First-principles data

At the r2SCAN level, hafnium carbide [R3m] shows a volume per atom of 16 Å³/atom. At the TASK level, AlGaN2 [P3m1] (-1.5% uniaxial strain along [1-100], other dimensions held) shows a computed E$_g$ of 4.0 eV. At the RPBE level, TiPd2Zn [P4/mmm] (+3% biaxial strain in the (001) plane) shows a computed E$_g$ of 0.0 eV. At the r2SCAN level, L12 Ni$_3$Pt [Pm-3m] shows a magnetic moment of 0.7 μB per atom. In experiments on Ni3Pt (Pm-3m), the saturation moment per atom is 0.38 μB (Cu3Au type (L1_2), ordered, annealed, ordered; extrapolated to 0 K). At the LDA level, lithium nitrate [R-3c] shows a computed E$_g$ (direct) of 3.368 eV. According to HSE06@PBE, GeHfO$_8$SiZr [I-4m2] (ε$_{biax}$ = +3.6% in the (001) plane) has a computed E$_g$ of 6.3 eV. At the MACE-MPA-0 (machine-learned potential) level, CoFe$_4$Mn$_2$Ni [R3m] shows a volume per atom of 11 Å³/atom. At the MS2 level, M-type yttrium tantalate (remark: doubtful: it includes the strain energy of another functional's geometry) shows a formation energy of -3.4 eV/atom. In the lab, it shows a formation enthalpy of -2067 kJ/mol (powder, 298 K, oxide melt solution calorimetry). According to r2SCANh, H$_2$O$_3$Te [P1] (5 GPa) has a computed E$_g$ of 4.2 eV. At the revPBE level, the barium calcium zirconium oxide BaCaZr2O6 [Imm2, orthorhombic] shows a computed E$_g$ of 3.7 eV. According to HSE06@PBE, a sheet of ZnWO4 has a computed E$_g$ (direct) of 5.669 eV. According to GW (G0W0 from LDA), zinc-blende CdTe [F-43m] has a computed E$_g$ (direct) of 1.146 eV. In experiments on CdTe (F-43m), the band gap is 1.5 eV (bulk). According to MS2, Al$_2$As$_3$Ga [P3m1] (uniaxial strain ∥ [1-100]: -1.6%) has a volume per atom of 23 Å³/atom. According to PBE, cubic barium stannate [Pm-3m] (starting symmetry: Pmmm) has a volume per atom of 15 Å³/atom. Experiment gives BaSnO3 (Pm-3m) a volume of 13.87 Å³/atom (diffraction). At the HSE06 level, Mg6ZnO7 [R-3m] shows a computed E$_g$ of 5.4 eV. At the PET-OMAD-S (machine-learned potential) level, AuInP$_2$ [R3m] shows a frequency of the lowest Γ-point optical mode (negative values denote imaginary frequencies) of 39.41 1/cm. According to PBEsol, Al$_3$AsP$_2$ [P3m1] has a relative permittivity ε$_r$ (electronic contribution, averaged over directions) of 8.798, a long-wavelength index of refraction (isotropic average) of 2.966 and a birefringence (n$_e$ − n$_o$) of -0.002. According to PBEsol, BaCuGaH$_6$ [F-43m] has a volume per atom of 11 Å³/atom. According to PET-OMat-S (machine-learned potential), Si$_4$Sn [C2/m] (using the GeSi$_4$ cell parameters) has a bulk modulus B of 106 GPa. At the PET-MAD-S 1.6 (machine-learned potential) level, Si5C3Ge2 [R3m] shows a formation energy of 0.2 eV/atom. According to PBE, BrClCs$_2$ [C2/m] (ε$_{biax}$ = +1.6% in the (001) plane) has an a-axis length of 17.23 Å, a b-axis length of 5.194 Å, a c of 8.743 Å, a ρ$_{calc}$ of 3.280 g/cc, a mean distance to the closest neighbouring atom of 3.597 Å and a shortest Br nearest-neighbour distance of 3.630 Å. According to PBEsol, niobium pentoxide [Pbam] has a ΔE relative to I4/mmm of -63.02 meV atom⁻¹. According to PBEsol0, Cl$_3$CuLi$_2$ [P-3m1] (6 GPa) has a computed E$_g$ of 5.7 eV. At the MACE-MPA-0 (machine-learned potential) level, Co4B3 [C2/c] shows an arithmetic mean of the Voigt and Reuss shear moduli of 105.0 GPa and a Young's modulus (Voigt–Reuss–Hill average) of 274.2 GPa.